hexagonal CsFeGeO₄ (space group P6₃, No. 173) | r2SCAN+U | calculated minimum direct band gap: 3.54 eV
triclinic Fe₂O₃ (space group P-1, No. 2) | r2SCAN+U | maximum atomic magnetic moment μ_max: 3.99 μ_B | magnetisation μ_0M: 0.53 T | magnetic energy difference ΔE = E_other − E_FM (lowest-energy other order): -202 meV per magnetic atom [experimental value: Fe2O3 (α, corundum, R-3c): ordered moment = 5 μB (for Fe, approximate, neutron diffraction); Fe2O3 (γ, maghemite, spinel, Fd-3m): saturation magnetisation = 0.503 T (298 K, approximate, bulk value)]
GdInO3 (space group P63cm) | r2SCAN meta-GGA | volume per atom: 14.4 Å³/atom [experimental value: volume = 14.27 Å³/atom (273 K, diffraction)]
rhombohedral ZnSnF₆ (space group R-3, No. 148) | r2SCAN meta-GGA | volume per atom: 13.3 Å³/atom [experimental value: volume = 13.55 Å³/atom (diffraction)]
rhombohedral Cs₂RbInCl₆ (space group R-3, No. 148) | r2SCAN+rVV10 | heat of formation: -2.04 eV atom⁻¹
stannite Cu2CdSnS4 (space group I-42m) | HSE06 hybrid DFT | calculated minimum direct band gap: 1.07 eV [experimental value: band gap = 1.39 eV (tetragonal)]
monoclinic PtTe₂I (space group P2/m, No. 10) | r2SCAN+rVV10 | calculated energy gap: 0.00 eV
tetragonal TiRuO₄ (space group I4₁/a, No. 88) | r2SCAN+U | density ρ: 5.58 g cm⁻³ | energy relative to competing phases: 42 meV atom⁻¹
cubic IrTeI (space group F-43m, No. 216) | r2SCAN+D4 | heat of formation: -0.23 eV atom⁻¹
tetragonal Ca₄LaSbTe₄ (space group I4/m, No. 87) | an optimally tuned hybrid (PBE-based) | short-range HFX fraction α_SR (tuned): 28.7 % | mean-square spread of the Wannier orbital chosen for optimal tuning: 4.75 Å²
hexagonal LiSc₃Al₃Si₂ (space group P-62m, No. 189) | r2SCAN meta-GGA | heat of formation: -0.57 eV atom⁻¹
monoclinic BaSc₂OF₆ (space group Pm, No. 6) | r2SCAN meta-GGA | density ρ: 4.20 g cm⁻³ | cohesive energy per atom: 5.96 eV atom⁻¹
monoclinic TlAgB₂Se₄ (space group P2/m, No. 10) | r2SCAN+rVV10 | density ρ: 5.98 g cm⁻³ | energy relative to competing phases: 107 meV atom⁻¹ | cohesive energy per atom: 3.77 eV atom⁻¹
KZnAs (space group P-6m2) | HSE06 hybrid DFT | magnetization M: 0.00 μ_B/atom
Mn5(AsF6)2F18 (space group P-1) | r2SCAN+U | ΔE for F₂ release: 2.15 eV per molecule | first-step weight loss due to F₂ release: 9.6 %
Mn4FeCo10Ge5 (space group I4/m) | r2SCAN meta-GGA | magnetization M: 1.30 μ_B/atom